Calculated properties

At the PET-OMat-S (machine-learned potential) level, Ag3AuCu2Sn2 [Amm2] (-0.75% biaxial strain in the (001) plane) shows a volume of 17.9 Å³/atom.
According to rev-vdW-DF2, InGa3N3Sb [P3m1] (-1% biaxial strain in the (0001) plane) has a strain normal to the (0001) plane of 0.379 %.
At the rev-vdW-DF2 level, tetragonal NiO [P4/nmm] (remark: without LO-TO splitting) shows a highest zone-center phonon of 607 cm-1. In the lab, NiO (R-3m) shows a highest zone-centre phonon of 398.6 cm⁻¹ (295 K, infrared reflectivity).
According to DFT (r2SCAN), monoclinic Ag2Te (+1.5% biaxial strain in the (001) plane, other dimensions held) has a mean distance to the nearest neighbour of 2.878 Å, a shortest distance from Te to its first shell of neighbours of 2.865 Å and a longest distance from Te to its first shell of neighbours of 3.252 Å.
According to DFT (r2SCAN), L10 TiGa (-2.4% uniaxial strain along [001]) has a volume of 15.4 Å³/atom.
According to DFT (PBE), trigonal ordered Hf1.5Ti0.5AlC [P-3m1] (P-3m1 order with 0% unlike pairs) (remark: doubtful: it includes the strain energy of another functional's geometry) has an energy relative to the P3m1 order of 1.433 meV/atom.
At the DFT (PBEsol) level, orthorhombic ordered NbAs0.5P0.5 [Imm2] (+1.6% biaxial strain in the (001) plane, other dimensions held) shows an energy relative to the unstrained cell of 11.58 meV/atom and a mean in-plane stress, positive in tension of 7.120 GPa.
According to DFT (PBEsol), monoclinic ordered Hf0.625Zr0.375N [Cm] (-3% uniaxial strain along [010]) (remark: doubtful) has an energy relative to the unstrained cell of 12.61 meV/atom.
According to DFT (r2SCAN), tetragonal ordered Hf0.75Ti0.25O2 [I-42m] (-1.2% uniaxial strain along [110]) has a hole mass (harmonic mean over directions) of 1.663 m_e, an energy relative to the unstrained cell of -0.295 meV/atom and a uniaxial stress, positive in tension of 0.503 GPa.
At the MS2 level, tetragonal KCo2As2 [I4/mmm] shows a density of states within about 0.2 eV of the Fermi level of 0.342 states/eV per atom.
According to rev-vdW-DF2, hexagonal NbWTe4 [P-6m2] (-2% uniaxial strain along [11-20]) has a density of states within about 0.2 eV of the Fermi level of 0.617 states/eV per atom, an energy relative to the unstrained cell of 3.238 meV/atom and a uniaxial stress, positive in tension of -1.775 GPa.
At the PW91 level, cubic Ni2RuGe [Fm-3m] (remark: doubtful) shows a magnetic moment of 0.08 μB/atom.
At the MACE-MPA-0 (machine-learned potential) level, trigonal Si6O [P-31c] shows a volume of 14.0 Å³/atom.
According to DFT-LDA, Sr3PbTi2O9 [P4/mmm] has an electron effective mass of 0.31 m_e.
According to DFT (PBEsol), cubic Sb2Ti2O7 [Fd-3m] has a formation energy of -2.19 eV/atom.
According to DFT (PBEsol), rhombohedral ordered Sc0.5Ga0.5N [R3m] has a calculated smallest direct gap of 2.166 eV.
At the DFT (r2SCAN) level, CuTiSn [P63mc] (remark: doubtful) shows a density of states within about 0.2 eV of the Fermi level of 0.474 states/eV per atom.
At the DFT (PBE) level, CrRuCoGa [P-43m] shows a formation energy of -0.13 eV/atom.
At the DFT (r2SCAN) level, monoclinic BaNi2As2 [C2/m] shows a calculated band gap of 0.00 eV. When it is measured, the band gap is 0 eV (a metal, no gap).
At the DFT (PBE) level, ZnMn2O4 [Imma] (+1% biaxial strain in the (001) plane) shows a longest distance from O to its first shell of neighbours of 2.189 Å.
According to SCAN, Li2CoRhO4 [C2/m] (-1% biaxial strain in the (100) plane) (remark: doubtful: it includes the strain energy of another functional's geometry) has an energy relative to the unstrained cell of -3.197 meV/atom.
At the PBE+U level, trigonal CaAgCrF6 [P-31c] shows a largest spin moment on one atom of 2.910 μB.
According to DFT (r2SCAN), hexagonal LaSi2 [P6/mmm] (remark: doubtful: differences from other cells or methods may come from unequal k-meshes, smearings or other settings; without LO-TO splitting) has a highest zone-center phonon of 380 cm-1.
According to PET-MAD-S 1.6 (machine-learned potential), SnGe [P63mc] has a bulk modulus of 51 GPa.
At the BLYP level, tetragonal Ba2TiSnO6 [P4/mmm] (+1% biaxial strain in the (001) plane) shows an energy relative to the unstrained cell of 2.216 meV/atom and a mean in-plane stress, positive in tension of 2.388 GPa.
According to DFT (PBEsol), Mg2TiGeO6 [R3] has a formation energy of -2.65 eV/atom.
According to DFT (r2SCAN), Ba2AlNbO6 [P4/mmm] (remark: doubtful: it includes the strain energy of another functional's geometry) has a formation energy of -3.12 eV/atom.
At the DFT (PBEsol) level, cubic La3YAl4O12 [Im-3m] (at 6 GPa) (remark: without LO-TO splitting) shows a highest zone-center phonon of 793 cm-1.
According to PBE+D3(BJ), rhombohedral MgAl2O4 [R3m] has a calculated smallest direct gap of 4.624 eV.
According to SevenNet-0+D3(BJ) (machine-learned potential), orthorhombic WHfSi2O8 [Imm2] has a volume of 10.1 Å³/atom.
According to vdW-DF, orthorhombic CdVO3 [Cmcm] (remark: doubtful: the gap is so narrow that the bands may be inverted) has an electron effective mass of 0.87 m_e.
According to optB88-vdW, orthorhombic WMo2N3 [Cmc2_1] (at 2.5 GPa) has a calculated band gap of 0.00 eV.